DFT results

We ran HSE on a 2D slab of PbO (uniaxial strain of +6% in the sheet plane, transverse to the shortest primitive vector, no Poisson relaxation) and found that its calculated minimum direct band gap is 3.137 eV.
We ran MACE-MPA-0+D3(BJ) (machine-learned potential) on a sheet of Hf3TiS8 (+2% biaxial strain in its plane) (remark: without LO-TO splitting) and found that its highest Γ-point phonon frequency is 341 cm^-1.
We ran r²SCAN on ScYCl6 (No. 146) and found that its calculated minimum direct band gap is 4.555 eV.
We ran rev-vdW-DF2 on CoSbO3 (No. 99) ((001) plane strained biaxially by -0.8%) and found that its lattice parameter a is 3.616 angstrom, its lattice constant c is 4.760 angstrom, its crystal density is 6.103 g cm⁻³, its mean distance to the closest neighbouring atom is 1.931 angstrom, its shortest O–neighbor distance in the first coordination shell is 1.762 angstrom and its maximum first-shell O–neighbour separation r_max is 2.198 angstrom.
We ran GGA-PBEsol on SiC (No. 156) ((10-10) plane strained biaxially by +2.4%) and found that its lowest optical phonon frequency at Γ (imaginary shown as negative) is 159.7 cm^-1, its mean high-frequency relative permittivity is 7.266 and its long-wavelength refractive index n_∞ averaged over polarisation directions is 2.696. In experiments on unstrained SiC (3C, F-43m), the electronic permittivity is 6.52. In experiments on unstrained SiC (moissanite, P63mc), the refractive index is 2.69 (single crystal).
We ran PBE+U on Ag3FeNi2O6 (C2/m) and found that its atomic volume is 11.5 Å³ per atom.
We ran PBE+U on CoGd8Mg3 (No. 186) and found that its largest local magnetic moment (spin contribution) is 7.150 Bohr magnetons.
When Mo2HfN3 (No. 12) (+1.6% [010] uniaxial strain) is calculated with r²SCAN, the lattice parameter a is 12.42 angstrom, the b lattice parameter is 3.003 angstrom, the lattice constant c is 7.607 angstrom, the crystal density is 10.67 g cm⁻³, the mean distance to the closest neighbouring atom is 2.189 angstrom and the shortest Hf–neighbor distance in the first coordination shell is 2.185 angstrom.
When face-centered cubic Ni is calculated with GGA-PBE, the density of electronic states g(E) within roughly 0.2 eV on either side of the Fermi level is 1.689 states/eV per atom, the Fermi velocity averaged over the Fermi surface is 2.804 10⁵ m/s, the spin polarisation near the Fermi level is -79.87 %, the polycrystalline shear modulus in the Voigt-Reuss-Hill approximation is 93.94 GPa, the Hill-averaged Young's modulus is 243.1 GPa and the C11 is 275.3 GPa. Measurements on it find a shear modulus of 75.8 GPa (polycrystal, 293 K, soft), a Young's modulus of 207 GPa and a C11 of 246.5 GPa (fcc).
We ran vdW-DF2 on CoRu (No. 166) (remark: not the ground state) and found that its density of electronic states g(E) within roughly 0.2 eV on either side of the Fermi level is 1.385 states/eV per atom, its Fermi velocity averaged over the Fermi surface is 4.123 10⁵ m/s, its spin polarisation near the Fermi level is -19.01 % and its largest local magnetic moment (spin contribution) is 1.110 Bohr magnetons.
When AlGaO3 (No. 160) is calculated with MACE-MPA-0 (machine-learned potential), the atomic volume is 9.8 Å³ per atom.
When TiNbSi2 (Fm-3m) is calculated with MACE-MPA-0 (machine-learned potential), the C11 is 79.79 GPa, the C12 is 196.6 GPa and the C44 is -44.38 GPa.
When Pb4SnSe5 (I4/mmm) is calculated with GFN1-xTB (tight binding), the atomic volume is 25.2 Å³ per atom.
We ran PET-OMat-S+D3(BJ) (machine-learned potential) on marcasite-type RuSb2 ((001) plane strained biaxially by +1%) and found that its E_strained − E_unstrained is 4.329 meV/atom and its half-trace of the in-plane stress tensor (compression negative) is 3.203 GPa.
We ran GGA-PBEsol on ordered Ta0.5Nb0.5C (No. 187) and found that its lowest optical phonon frequency at Γ (imaginary shown as negative) is 121.4 cm^-1.
When Ge (Ia-3) is calculated with Tersoff (force field), the atomic volume is 21.0 Å³ per atom. Experiment gives Ge (Fd-3m) a volume of 22.64 Å³/atom (298 K, diffraction).
When brucite (MgH2O2) is calculated with r²SCAN+rVV10, the bulk modulus K is 64 GPa. As measured, it has a bulk modulus of 42 GPa (brucite).
We ran MACE-MPA-0 (machine-learned potential) on VFeAs2 (No. 31) and found that its atomic volume is 14.5 Å³ per atom.
When PdNiGe2 (P4mm) is calculated with MACE-MPA-0 (machine-learned potential), the polycrystalline shear modulus in the Voigt-Reuss-Hill approximation is 25.19 GPa, the Hill-averaged Young's modulus is 70.05 GPa, the ν_H is 0.390, the longitudinal sound velocity v_l (polycrystalline) is 4.007 km/s, the isotropic aggregate V_S is 1.699 km/s and the θ_D^el is 233.1 K.
When Li2TeO3 (No. 9) is calculated with DFT-LDA, the lattice parameter a is 5.414 angstrom, the b lattice parameter is 9.251 angstrom, the lattice constant c is 6.119 angstrom, the crystal density is 4.471 g cm⁻³, the mean distance to the closest neighbouring atom is 1.910 angstrom and the β (conventional cell) is 113.3 deg.
We ran WC on Bi2Sn2Ni3 (No. 12) ((001) plane strained biaxially by +3%) and found that its atomic volume is 19.9 Å³ per atom.
When ordered W0.5Mo0.5S2 (No. 6) ((001) plane strained biaxially by +2.4%) is calculated with PBE+D3(BJ), the lattice parameter a is 5.822 angstrom, the b lattice parameter is 3.262 angstrom, the lattice constant c is 11.43 angstrom, the crystal density is 6.271 g cm⁻³, the mean distance to the closest neighbouring atom is 2.415 angstrom and the shortest W–neighbor distance in the first coordination shell is 2.391 angstrom.
When CoTmCsS3 (No. 63) is calculated with GGA-PBE, the lattice parameter a is 3.926 angstrom, the b lattice parameter is 15.63 angstrom and the lattice constant c is 10.38 angstrom.
We ran SevenNet-l3i5 (machine-learned potential) on LaCo2B2 (I4/mmm) and found that its formation energy is -0.51 eV per atom.
We ran EAM (force field) on Mo5Ag (P2/m) (+2% uniaxial strain along [001]) and found that its atomic volume is 16.3 Å³ per atom.
We ran PET-OMAD-S (machine-learned potential) on MgReSbBi (No. 139) and found that its atomic volume is 21.9 Å³ per atom.
When γ-In2S3 (No. 164) ((0001) plane strained biaxially by -1%) is calculated with GW (G0W0@LDA), the calculated band-gap energy is 1.28 eV. In experiments on In2S3 (γ, P-3m1), the optical gap is 1.88 eV (300 K, As-doped, absorption).
When ordered In0.5Ga0.5N (No. 156) ((10-10) plane strained biaxially by +2%) is calculated with HSE06@PBE, the calculated band-gap energy is 1.03 eV. In experiments on In0.5Ga0.5N (alloy, wurtzite, P63mc), the band gap is 1.75 eV (film, 295 K, optical absorption).
When CuMo (No. 166) is calculated with MACE-MPA-0 (machine-learned potential), the C11 is 239.0 GPa, the C12 is 211.7 GPa, the C13 is 130.9 GPa, the C33 is 325.7 GPa and the C44 is 52.39 GPa.
We ran GGA-PBEsol on SrLaScO4 (I4mm) and found that its crystal density is 5.577 g cm⁻³, its mean distance to the closest neighbouring atom is 2.134 angstrom, its lattice parameter a is 4.003 angstrom, its lattice constant c is 12.47 angstrom and its mean first-shell distance at the Sr site is 2.326 angstrom.
We ran PET-OMAD-S (machine-learned potential) on Ba2LaCu3O7 (Pmmm) (+3% uniaxial strain along [001]) and found that its atomic volume is 13.8 Å³ per atom.
We ran GGA-PBEsol on Bi3Ba4 (No. 220) (remark: doubtful: the average over energy may be far from the value at the Fermi level itself, and can even change the other way) and found that its density of electronic states g(E) within roughly 0.4 eV on either side of the Fermi level is 0.601 states/eV per atom.